Simulation summary

Crystal, Symmetry, System, Functional, Remark, Result, observed
NaGe₅, #113, +2% [110] uniaxial strain, DFT-PBEsol, -, V/N 21 Å3/atom, -
wurtzite MgO, P63mc, on the lattice of ZnO, DFT-PBEsol, -, second-order elastic constant C13 86.44 GPa; second-order elastic constant C33 175.3 GPa; second-order elastic constant C44 48.91 GPa; Poisson's ratio νH in the Hill approximation 0.326; isotropic aggregate VP 8.198 km s⁻¹; vt (polycrystal) 4.168 km s⁻¹, "unstrained MgO (Fm-3m): Poisson's ratio 0.18 (295 K, Voigt-Reuss-Hill average of measured elastic constants); unstrained MgO (rock salt, Fm-3m): longitudinal speed of sound 9.67 km/s (300 K, Hill average of single-crystal constants, ultrasonic pulse), transverse speed of sound 6.05 km/s (polycrystal)"
ordered Sn₁.₅Ge₀.₅C, #119, "ε = +1.5% along [110], all other strain components zero", DFT-PBE, -, calculated band gap Eg 0.0 eV, -
CuPt-ordered InP₀.₅As₀.₅, #160, +1% [0001] uniaxial strain, PET-MAD-S 1.6+D3(BJ) (machine-learned potential), without LO-TO splitting, highest optical phonon frequency at Γ 301 1/cm, -
VWN₂, #123, -, WC, -, magnetization M 0.2 Bohr magnetons per atom, -
Nb₂V₂CN₃, #44, -3% [001] uniaxial strain, PET-MAD-S 1.6 (machine-learned potential), -, E(ε) − E(0) 15.24 meV atom⁻¹; applied uniaxial stress (σ > 0 for tension) -16.21 GPa, -
KSrIn3P4, P-43m, -, DFT-PBEsol, -, density ρ 3.729 g/cm3; mean NN distance 2.752 Å; unit-cell edge length a 6.423 Å; average distance from the K site to its 4 nearest neighbors 2.728 Å, -
TaReB₄, #187, -, DFT (LDA), -, calculated band gap Eg 0.0 eV, -